Computed values

## SnGeSSe3 in Pm, no. 6
r²SCAN+D3(BJ) results
volume: 23.7 Å³ per atom

## ReWMoO9 in P3m1, no. 156
PET-MAD-S 1.6 (machine-learned potential) results
volume: 13.5 Å³ per atom

## zinc-blende copper(I) bromide
r2SCAN meta-GGA results
volume: 22.6 Å³ per atom
experiment: volume = 23.03 Å³/atom (diffraction)

## CdZnSSe in P3m1, no. 156
PBE+D3(BJ)+U results
volume: 23.5 Å³ per atom

## LuAl3 in P6_3/mmc, no. 194
PET-OMat-S (machine-learned potential) results
volume: 18.9 Å³ per atom

## BaCdPbO4 in I4mm, no. 107
SevenNet-l3i5 (machine-learned potential) results
volume: 17.1 Å³ per atom

## Ag2CuSn in Pmn2_1, no. 31
PET-OMat-S (machine-learned potential) results
volume: 17.8 Å³ per atom

## Ag in Fm-3m
r²SCAN+rVV10 results
volume: 17.0 Å³ per atom
experiment: volume = 16.87 Å³/atom (diffraction)

## Cd2SeTe in P3m1, no. 156
bond-order (force field) results
volume: 30.7 Å³ per atom

## fluorite-type platinum dialuminide
PET-MAD-S 1.6 (machine-learned potential) results
volume: 17.2 Å³ per atom
experiment: volume = 17.20 Å³/atom (diffraction)

## LaSO in Cmce, no. 64
DFT (PBE) results
volume: 19.6 Å³ per atom
experiment: volume = 19.43 Å³/atom (diffraction)

## HfVO4 in Pmc21
PET-OMat-S (machine-learned potential) results
volume: 18.6 Å³ per atom

## BaTiS3 in Pm-3m
MACE-MPA-0 (machine-learned potential) results
volume: 22.4 Å³ per atom
experiment: BaTiS3 (P63/mmc): volume = 22.92 Å³/atom (diffraction)

## TiIrO4 in I-4m2, no. 119
SevenNet-0 (machine-learned potential) results
volume: 12.2 Å³ per atom

## Na2AgAl3O6 in C2/m, no. 12
DFT (PBEsol) results
volume: 9.9 Å³ per atom

## Mn3Co in Pm-3m, no. 221
DFT (PBE) results
remark: doubtful
volume: 10.5 Å³ per atom

## Si3CSn2 in Imm2, no. 44
AM05 results
volume: 20.5 Å³ per atom

## La4O4TeSe in P2/m
DFT (PBEsol) results
volume: 21.0 Å³ per atom

## Al3InN4 in Pm-3m, no. 221
r²SCAN+D3(BJ) results
volume: 9.5 Å³ per atom

## In2Al3As5 in C2
DFT-LDA results
volume: 24.5 Å³ per atom

## Pb2HfTiO6 in P4/mmm, no. 123
SevenNet-0+D3(BJ) (machine-learned potential) results
volume: 13.2 Å³ per atom

## GaAl2P2As in P3m1, no. 156
MACE-MPA-0 (machine-learned potential) results
volume: 21.6 Å³ per atom

## lutetium tantalate in I4_1/amd, no. 141
MACE-MPA-0 (machine-learned potential) results
volume: 14.4 Å³ per atom
experiment: LuTaO4 (P2/c): volume = 11.92 Å³/atom (diffraction)

## BiSb3SeTe5 in P1, no. 1
revPBE+D3(BJ) results
volume: 30.1 Å³ per atom

## NbV2SnO8 in Immm, no. 71
DFT (PBEsol) results
volume: 10.9 Å³ per atom

## TeSe in C2, no. 5
PBE+D3(BJ) results
volume: 28.1 Å³ per atom

## α-copper indium diselenide
DFT (PBE) results
volume: 25.5 Å³ per atom
experiment: volume = 24.24 Å³/atom (diffraction)

## CoPdGe2 in Pmn2_1, no. 31
DFT (PBEsol) results
volume: 14.3 Å³ per atom

## SiO2 in Fd-3m
DFT (PBEsol) results
volume: 17.1 Å³ per atom
experiment: volume = 15.04 Å³/atom (diffraction)

## CdBrCl in Cm, no. 8
DFT-LDA results
volume: 24.2 Å³ per atom

## CoOs5 in R32, no. 155
PET-OMat-S (machine-learned potential) results
volume: 13.8 Å³ per atom

## W2MoSi6 in C2/m, no. 12
MACE-MPA-0 (machine-learned potential) results
volume: 13.5 Å³ per atom